Simulation summary

| formula | symmetry | case | functional | remark | result |
|---|---|---|---|---|---|
| Cs2TeI4 | P4/mmm | - | r²SCAN+rVV10 | - | mean atomic volume 51.0 Å^3/atom |
| YAlO3 | R-3c | - | G₀W₀@r²SCAN | - | lowest direct QP gap from one-shot GW starting from r2SCAN 7.74 eV; minimum direct gap minus fundamental gap from G0W0 on top of r2SCAN 0.04 eV |
| cation-initiated Zn2Cd2S3Te on Ga3InAs3Sb under −1.5% strain | - | - | PBEsol | - | barrier strain magnitude 0.492 % |
| MoS2, doped with 10^20.3 cm⁻³ Nb, grown at 700 °C with anion share 0.7 | - | - | HSE06 defect energies with mass action | - | log₁₀ of the valence-band hole concentration in cm⁻³ 19.54; log₁₀ solid solubility (cm⁻³) 20.38; supersaturation expressed as a chemical potential difference -0.0844 eV |
| Mg2Au3PaO6 | C2/m, monoclinic | - | HSE06 | - | calculated bandgap energy 2.96 eV |
| Ba2Pt | Cmcm, orthorhombic | - | PBE | - | formation energy per atom -0.53 eV atom⁻¹ |
| AlP with 20% InP, doped with 10^17 cm⁻³ Mg, grown at 850 °C with anion share 1 and 10^−1 bar of hydrogen, annealed at 550 °C | - | - | VASP (PBEsol) | - | log₁₀ of the valence-band hole concentration in cm⁻³ 16.68; acceptor energy level 0.0717 eV; decimal logarithm of the compensation charge density in cm⁻³ 16.68; supersaturation expressed as a chemical potential difference -0.0248 eV |
| GaAs–AlAs alloy (32% AlAs) doped with Be to 10^17.4 cm⁻³ and grown at 700 °C at anion share 0.5 | - | - | HSE (33% exact exchange) defect energies in mass action | an upper limit | decimal logarithm of the compensation charge density in cm⁻³ 12 |
| struvite-(K) (KMgPO4·6H2O) | - | - | r²SCAN+U, scaled to measurement | - | r2SCAN+U-derived photon energy of Mn(II) emission 1.73 eV |
| NbFeSb (niobium iron antimonide) | F-43m, cubic | (110)-oriented surface, spin polarization neglected | r²SCAN+rVV10 | - | surface formation energy 2.39 J m-2 |
| Nd3Ag4Si4 | Immm | (121) surface | r²SCAN | on (121), nearest to Si | adsorption energy ΔE_ads of H2 dissociated into neighboring fragments, calculated with r2SCAN -0.61 eV |
| gamma-lanthanum metaborate | - | - | r²SCAN | - | formation energy per atom -2.98 eV atom⁻¹ |
| Li2NH (lithium imide) | Cmcm, orthorhombic | - | r²SCAN+rVV10 | - | calculated smallest direct band-gap energy Eg,dir 2.98 eV |
| K2Li3InS4 | Ibam, orthorhombic | - | r²SCAN | - | formation energy per atom -1.37 eV atom⁻¹ |
| ClV (q = +1) in zinc-blende SiC with isotope fractions of 0.5% ²⁹Si and 6.48% ¹³C under applied strain components of 0%, 0% and +1% | - | - | r²SCAN hyperfine tensors in a cluster-correlation expansion (single nuclei) | - | Ramsey decay time 0.472 µs |
| K2LiP | P6_3/mmc, hexagonal | - | HSE06 | - | calculated bandgap energy 1.36 eV |
| CuInP2S6 (CIPS) | Cc, monoclinic | element: Cu, temperature: 600, vacancies: 0 | PET-MAD, by classical dynamics | an upper limit | log₁₀ of the copper tracer diffusion coefficient D* (or its upper limit) in the pristine crystal at 600 K, from MD with a universal interatomic potential -6.35 cm²/s; log₁₀ σ_ion of Cu (value or upper limit, 600 K, perfect crystal, uMLIP-MD) -2.21 S/cm |
| TlAlSi2As4 | Ima2 | - | HSE06+D3 | - | mean atomic volume 26.0 Å^3/atom |
| Ho2CF2 | P-3m1 | - | r²SCAN | - | mean atomic volume 14.4 Å^3/atom |
| BaCaSiS4 | Pnma, orthorhombic | - | an estimate of Eu²⁺'s light (r²SCAN+U ΔSCF and a learned potential's force constants, scaled to measurement) | - | estimated Eem(Eu²⁺, 5d → 4f) 2.32 eV |
| CaPaRu2(311) surface | Fm-3m, cubic | - | r²SCAN | - | WF 2.79 eV |
| MgSnI4 | P-3m1, trigonal | - | G₀W₀@r²SCAN, before the exciton | - | one-shot GW bandgap before subtracting the exciton binding energy 3.14 eV |
| ThPtAlGe2(112) surface | I4mm, tetragonal | - | r²SCAN+rVV10 | - | surface formation energy 1.07 J m-2 |
| In3Zr4N3 | P-6m2, hexagonal | spin polarization neglected | r²SCAN | - | theoretical density 7.38 g/cc; crystal binding energy relative to isolated atoms 5.60 eV atom⁻¹; N(EF) 0.499 per eV per atom |